Calculated properties

Calculations on Co₇Ir₃ (P3m1, no. 156) with PET-OMat-S (machine-learned potential) yield a bulk modulus of 196 GPa. With PBE, we obtain for CaMnSe₂ (I4₁/amd, no. 141) a bulk modulus of 56 GPa. Calculations on MgZnO₂ (R-3m, no. 166) with MACE-MPA-0+D3(BJ) (machine-learned potential) yield a bulk modulus of 170 GPa. Calculations on gamma-trigermanium tetranitride with PBEsol yield a bulk modulus of 235 GPa. Experiment gives it a bulk modulus of 322 GPa (laser ultrasonics). Calculations on Ga4PAs3 (Amm2) (on the lattice of Al4PAs3) with PBEsol yield a bulk modulus of 70 GPa. With PBE, we obtain for S (P3121) a bulk modulus of 6 GPa. Measurements on S (Fddd) find a bulk modulus of 7.8 GPa (298 K). With PET-MAD-S 1.6 (machine-learned potential), we obtain for Mg2MoP2F (P-6m2) a bulk modulus of 88 GPa. With PBE, we obtain for zinc-blende HgSe (F-43m) a bulk modulus of 42 GPa. As measured, it has a bulk modulus of 51.6 GPa (zinc blende, high-pressure elastic constant measurement). Calculations on RuMn₃S₈ (R-3, no. 148) with PET-OMat-S (machine-learned potential) yield a bulk modulus of 214 GPa. Calculations on scandium orthoaluminate (R3m, no. 160) with MACE-MPA-0 (machine-learned potential) yield a bulk modulus of 193 GPa. When ScAlO3 (orthorhombic perovskite, Pnma) is measured, the bulk modulus is 218 GPa (298 K). Calculations on CdHgZn₂Se₄ (P3m1, no. 156) with PET-OMAD-S (machine-learned potential) yield a bulk modulus of 55 GPa. With SevenNet-0 (machine-learned potential), we obtain for LiCuF₂ (P4/mmm, no. 123) (remark: doubtful: it relaxed to a cell whose proportions differ from the given one's by over 8%) a bulk modulus of 73 GPa. With rVV10, we obtain for SnSiTe (P4/nmm, no. 129) a bulk modulus of 37 GPa. With MACE-MPA-0 (machine-learned potential), we obtain for ScCu₃In₂O₆ (C2/m, no. 12) a bulk modulus of 115 GPa. With SevenNet-l3i5 (machine-learned potential), we obtain for Fe₃PbSn (R-3m, no. 166) a bulk modulus of 90 GPa. With PET-MAD-S 1.6 (machine-learned potential), we obtain for In4Ga2P3As3 (Cm) a bulk modulus of 63 GPa. Calculations on zinc germanium dinitride (R3m, no. 160) with PET-MAD-S 1.6 (machine-learned potential) yield a bulk modulus of 160 GPa. Calculations on SiSn (P63/mmc) with PBE yield a bulk modulus of 60 GPa. Calculations on K4SnO4 (P-43m) with PBEsol yield a bulk modulus of 33 GPa. With PET-OMat-S (machine-learned potential), we obtain for yttrium monoarsenide (Fm-3m, no. 225) (constrained to the YSb lattice) a bulk modulus of 29 GPa. Calculations on Hg₂PCl (R3m, no. 160) with SevenNet-l3i5 (machine-learned potential) yield a bulk modulus of 21 GPa. Calculations on copper monoxide (R-3m, no. 166) (constrained to the NiO lattice) with SevenNet-l3i5 (machine-learned potential) yield a bulk modulus of 175 GPa. With PET-OMat-S (machine-learned potential), we obtain for WVO4 (Cmmm) (remark: doubtful: it relaxed to a cell whose proportions differ from the given one's by over 8%) a bulk modulus of 211 GPa. With PET-OMAD-S (machine-learned potential), we obtain for CdHgMg2Se4 (Pmm2) a bulk modulus of 48 GPa.